{"compound": "aluminum platinum phosphide (AlPt5P)", "space_group": "P4/mmm", "method": "vdW-DF-C09", "volume per atom [Å³ per atom]": 15.0}
{"compound": "niobium cobalt silicide (NbCoSi)", "space_group": "F-43m", "method": "PET-OMat-S (machine-learned potential)", "volume per atom [Å³ per atom]": 15.0}
{"compound": "Cs2InCl5", "space_group": "I4mm", "method": "PET-OMAD-S (machine-learned potential)", "volume per atom [Å³ per atom]": 35.2}
{"compound": "HfTaNbAu", "space_group": "F-43m", "method": "SevenNet-l3i5 (machine-learned potential)", "volume per atom [Å³ per atom]": 19.0}
{"compound": "HgCd4SeTe4", "space_group": "R3m", "method": "WC", "volume per atom [Å³ per atom]": 32.6}
{"compound": "nickel disilicide", "space_group": "Fm-3m", "system": "+0.75% (110) biaxial strain", "method": "TPSS", "volume per atom [Å³ per atom]": 13.2, "experiment": "unstrained NiSi2 (Fm-3m): volume 13.17 Å³/atom (diffraction)"}
{"compound": "indium copper gallium oxide (InCu2Ga3O6)", "space_group": "C2/m", "method": "DFT-PBEsol", "volume per atom [Å³ per atom]": 11.6}
{"compound": "Ru5Ni intermetallic", "space_group": "P-6m2", "system": "+2.4% [1-100] uniaxial strain", "method": "PET-OMat-S (machine-learned potential)", "volume per atom [Å³ per atom]": 13.5}
{"compound": "Y2AgSn intermetallic", "space_group": "Amm2", "method": "SCAN", "volume per atom [Å³ per atom]": 26.1}
{"compound": "CuAu-ordered CuInS2", "space_group": "P-4m2", "method": "DFT-HSE06", "volume per atom [Å³ per atom]": 21.5, "experiment": "CuInS2 (I-42d): volume 21.20 Å³/atom (diffraction)"}
{"compound": "Sn3InO", "space_group": "Pm-3m", "system": "-1% biaxial strain in the (001) plane", "method": "DFT (LDA)", "volume per atom [Å³ per atom]": 21.7}
{"compound": "BaPdAu2 intermetallic", "space_group": "R-3m", "method": "PET-MAD-S 1.6 (machine-learned potential)", "volume per atom [Å³ per atom]": 25.3}
{"compound": "PdLaGe2Si", "space_group": "I4mm", "method": "DFT (LDA)", "volume per atom [Å³ per atom]": 18.8}
{"compound": "MoRu5 intermetallic", "space_group": "P-62m", "method": "AM05", "volume per atom [Å³ per atom]": 13.6}
{"compound": "NbSrNO2", "space_group": "P4mm", "method": "optB88-vdW", "volume per atom [Å³ per atom]": 14.0}
{"compound": "BaPt2Au3 intermetallic", "space_group": "Cmmm", "method": "optPBE-vdW", "volume per atom [Å³ per atom]": 21.7}
{"compound": "Pt2ZrHfS6Se2", "space_group": "Cm", "method": "BEEF-vdW", "volume per atom [Å³ per atom]": 23.9}
{"compound": "TiTaNb6 intermetallic", "space_group": "Amm2", "method": "DFT-HSE06", "volume per atom [Å³ per atom]": 17.8}
{"compound": "cesium rubidium potassium hydride (CsRb2KH4)", "space_group": "P4/mmm", "method": "PET-OMat-S (machine-learned potential)", "volume per atom [Å³ per atom]": 28.3}
{"compound": "CrAu5 intermetallic", "space_group": "P2/m", "method": "DFT-r2SCAN", "remark": "not the ground state", "volume per atom [Å³ per atom]": 17.2}
{"compound": "Ba2Sn intermetallic", "space_group": "I4/mmm", "method": "DFT-PBEsol", "volume per atom [Å³ per atom]": 42.9}
{"compound": "Zn2GaPN4", "space_group": "I-4", "system": "+3% biaxial strain in the (001) plane", "method": "DFT (LDA)", "volume per atom [Å³ per atom]": 10.6}
{"compound": "magnesium mercury selenide (Mg3HgSe4)", "space_group": "R-3m", "method": "DFT-PBEsol", "volume per atom [Å³ per atom]": 21.1}
{"compound": "CuSn2 intermetallic", "space_group": "Fm-3m", "method": "r2SCAN+rVV10", "volume per atom [Å³ per atom]": 21.9}
{"compound": "Zn2Cd6SSe7", "space_group": "P3m1", "system": "+3% (0001) biaxial strain", "method": "HISS", "volume per atom [Å³ per atom]": 27.6}
{"compound": "NbAu3", "space_group": "R-3m", "method": "HSEsol", "remark": "doubtful: it relaxed to a cell whose proportions differ from the given one's by over 8%", "volume per atom [Å³ per atom]": 17.4}
{"compound": "rubidium potassium palladium fluoride (Rb2KPdF6)", "space_group": "I4/m", "method": "PET-MAD-S 1.6 (machine-learned potential)", "volume per atom [Å³ per atom]": 17.9}
{"compound": "chalcopyrite Ga2AsP", "method": "DFT-HSE06", "volume per atom [Å³ per atom]": 21.6}
{"compound": "NaHI2", "space_group": "I4/mcm", "method": "DFT-PBEsol", "volume per atom [Å³ per atom]": 28.6}
{"compound": "Pt2AuZn3 intermetallic", "space_group": "P4/mmm", "system": "at a pressure of 3 GPa", "method": "BEEF-vdW", "volume per atom [Å³ per atom]": 15.2}
{"compound": "antimony trifluoride", "space_group": "Ama2", "method": "MACE-MPA-0+D3(BJ) (machine-learned potential)", "volume per atom [Å³ per atom]": 16.9, "experiment": "volume 16.76 Å³/atom (diffraction)"}
{"compound": "MgTaZn intermetallic", "space_group": "P4/nmm", "method": "DFT-HSE06", "volume per atom [Å³ per atom]": 17.7}